We ran DFT (r2SCAN) on AlSiP [P3m1, #156] (-4.5% isotropic strain within the (0001) plane) and found that its unit cell dimension a is 3.686 angstrom, its c is 9.731 angstrom, its D_calc is 2.496 g/cc, its average nearest-neighbour interatomic distance is 2.295 angstrom, its shortest Si nearest-neighbour distance is 2.271 angstrom and its maximum distance from Si to its first-shell neighbors is 2.470 angstrom. We ran DFT (r2SCAN) on AlWO4 [C2/m, #12] and found that its unit cell dimension a is 9.123 angstrom, its length of lattice vector b is 5.730 angstrom, its c is 4.565 angstrom, its D_calc is 7.655 g/cc, its average nearest-neighbour interatomic distance is 1.897 angstrom and its ∠(a, c) of the conventional cell is 92.31 deg. As measured, it has a = 9.069, b = 5.705, c = 4.541 Å (X-ray diffraction, on the paper's own axes) and a density of 7.69 g/cm³ (single crystal). We ran hybrid DFT (HSE06) on 4H-ZnS [P63mc] (-1% uniaxial strain along [0001]) and found that its unit cell dimension a is 3.846 angstrom, its c is 12.44 angstrom, its D_calc is 4.060 g/cc, its average nearest-neighbour interatomic distance is 2.345 angstrom, its shortest Zn nearest-neighbour distance is 2.343 angstrom and its maximum distance from Zn to its first-shell neighbors is 2.350 angstrom. Measurements on unstrained ZnS (4H, P63mc) find a = 3.814, c = 12.46 Å. Measurements on unstrained ZnS (phase not stated) find a density of 4.09 g/cm³ (298 K, CVD). We ran hybrid DFT (HSE06) on CdAg2I4 [P-42m, #111] and found that its unit cell dimension a is 6.600 angstrom, its c is 6.364 angstrom, its D_calc is 5.006 g/cc and its average nearest-neighbour interatomic distance is 2.834 angstrom. We ran DFT (r2SCAN) on La2Mg [Cmcm, #63] (-0.5% isotropic strain within the (001) plane) and found that its unit cell dimension a is 3.952 angstrom, its length of lattice vector b is 17.83 angstrom, its c is 5.744 angstrom, its D_calc is 4.960 g/cc, its average nearest-neighbour interatomic distance is 3.419 angstrom and its shortest La nearest-neighbour distance is 3.407 angstrom. We ran DFT (r2SCAN) on TiSe [P-6m2, #187] and found that its unit cell dimension a is 3.421 angstrom, its c is 3.384 angstrom, its D_calc is 6.141 g/cc and its average nearest-neighbour interatomic distance is 2.601 angstrom. When ordered InP0.5Sb0.5 [P3m1, #156] is calculated with DFT (r2SCAN), the unit cell dimension a is 4.395 angstrom, the c is 21.75 angstrom, the D_calc is 5.235 g/cc and the average nearest-neighbour interatomic distance is 2.659 angstrom. We ran DFT (PBEsol) on BaLi4As2 [R-3m, #166] and found that its unit cell dimension a is 4.439 angstrom, its c is 24.72 angstrom, its D_calc is 3.719 g/cc and its average nearest-neighbour interatomic distance is 2.703 angstrom.